Ta2W2CN3 [Fmm2] by PBE -> formation energy -0.66 eV per atom
WC-type NbN by PBEsol -> volume 10.6 Å³ per atom [observed: volume = 10.44 Å³/atom (diffraction)]
Sr2HfTiO6 [I4/m, No. 87], (100) face, film thickness 11.2 Å by PET-OMAD-S+D3(BJ) (machine-learned potential) -> surface energy 1.60 J/m²
MgZnO2 [Pmc21], (010) surface, 17.0 Å film by revPBE+D3(BJ) -> electron affinity 3.71 eV
Ca2AsH [P4/mmm, No. 123], sulfur-on-arsenic substitution (SAs), sublattice concentration 1/8 by PBEsol -> lattice constant a 4.682 Å, lattice constant c 3.814 Å, mean distance from the doped site to its 8 nearest neighbours 3.042 Å, change in volume per atom -1.540 %
TaMoS4 [P-6m2] by optB86b-vdW -> density of states within about 0.4 eV of the Fermi level 0.333 states/eV per atom
GeSi9 [I-4, No. 82], boron-on-silicon substitution (BSi) (site 1 of 3), sublattice concentration 1/27 by PBEsol -> substitution energy 0.71 eV
HfVS4 [C2/m, No. 12], sheet, 2-layer slab by r2SCAN -> density of states within about 0.2 eV of the Fermi level 0.292 states/eV per atom, spin polarisation near the Fermi level 93.39 %, largest spin moment on one atom 1.116 μB
BiVC2 [P3m1, No. 156] by vdW-DF-C09 -> formation energy 0.83 eV per atom
ZrVSe4 [Pc, No. 7], (010) face, film thickness 12.6 Å by r2SCAN -> work function 5.54 eV
Ba2SnO4, (001) film, roughly 13 angstroms thick by TPSS -> ionization potential 3.71 eV
Y4HfZrO10 [Amm2, No. 38] by r2SCAN -> lattice constant a 10.85 Å, lattice constant b 4.096 Å, lattice constant c 11.19 Å, density 5.246 g/cm³, mean distance to the nearest neighbour 2.117 Å, mean distance from Y to its 6 nearest neighbours 2.274 Å
TaSnS4 [P2/m, No. 10], sheet, 1-layer by PET-OMAD-S (machine-learned potential) (remark: doubtful: it includes the strain energy of another functional's geometry) -> formation energy -0.72 eV per atom
cubic CsPbBr3 [Pm-3m, No. 221] by LDA -> calculated band gap 1.52 eV
SnTe [R-3m, No. 166], neutral tin vacancy defect (VSn), Te-rich chemical potentials, 32 atoms per supercell, biaxial ε∥ = +0.75% in (0001) by AM05 -> formation energy 0.41 eV
ScInGa2O6 [P-3m1, No. 164], (10-10) face, film thickness 8.6 Å by PBE (remark: doubtful: it includes the strain energy of another functional's geometry) -> surface energy 0.88 J/m²
Li4AlTaO6 [Amm2], (010) surface, 10.3 Å film by PBEsol -> mean distance to the nearest neighbour 1.857 Å, distance between the film's outermost nuclei 9.097 Å, shortest distance between two atoms 1.728 Å
WTiN2 [P-3m1, No. 164] by PBE -> lattice constant a 2.855 Å, lattice constant c 5.635 Å, density 10.85 g/cm³, mean distance to the nearest neighbour 2.158 Å, shortest distance between two atoms 2.147 Å
Pt3Au [Pm-3m, No. 221] by r2SCAN -> bulk modulus 240 GPa
Sn3GeO8 [Immm], N substituting for O (site 3 of 3), 1 in 16 by HSE06 (remark: doubtful) -> net spin moment of the cell 1 μB
CsCl-type MgAu, (110) face, film thickness 9.3 Å by PET-MAD-S 1.6 (machine-learned potential) -> surface energy 0.98 J/m²
α-cristobalite GeO2 [P41212, No. 92], (001) face, film thickness 18.0 Å by r2SCAN -> mean distance to the nearest neighbour 1.728 Å, distance between the film's outermost nuclei 17.04 Å, shortest distance between two atoms 1.623 Å
Sc2F3Br3, selenium-on-bromine substitution (SeBr) in a sheet, sublattice concentration 1/12 by HSE03 (remark: doubtful) -> electron affinity 4.79 eV
In6Te7Se [R3m, No. 160], two solute atoms far from each other by r²SCAN+D3(BJ) -> interaction energy of the pair (negative for attraction) -0.026 eV
4H-SiC, (10-10) face, d_slab = 5.3 Å, hydrogen termination by PBEsol -> electron affinity 2.05 eV
TiCoSi [Pnma, No. 62], (001) face, film thickness 6.9 Å by PBE -> density of states within about 0.2 eV of the Fermi level 1.169 states/eV per atom
CdI2-type MgI2 [P-3m1], sheet, 2 layers by r²SCAN+D3(BJ) -> mean distance to the nearest neighbour 2.919 Å, height between the outermost atoms 10.25 Å, mean spacing of the layers 6.916 Å
stishovite (SiO2) [P42/mnm], (001) surface, 6.7 Å film by PBE+D3(BJ) -> ionization potential 6.77 eV [observed: SiO2 (amorphous): ionisation energy = 9.4 eV]
Pb4CdSTe4 [R3m, No. 160], (11-20) face, film thickness 6.6 Å by HSE06 -> calculated band gap 0.77 eV
SnSb [P4/mmm, No. 123], (100) face, film thickness 12.4 Å by LDA -> work function 4.47 eV
SnGe7 [P-43m, No. 215], neutral tin vacancy defect (VSn), Ge-rich environment, 32 atoms per supercell by vdW-DF-cx (remark: doubtful: it includes the strain energy of another functional's geometry) -> formation energy 2.49 eV
HfZrTi2N4 [Pmmm, No. 47], neutral hafnium vacancy defect (VHf), 32 atoms per supercell, pure elements as reference by r²SCAN+rVV10+SOC (remark: doubtful: it includes the strain energy of another functional's geometry) -> formation energy 3.72 eV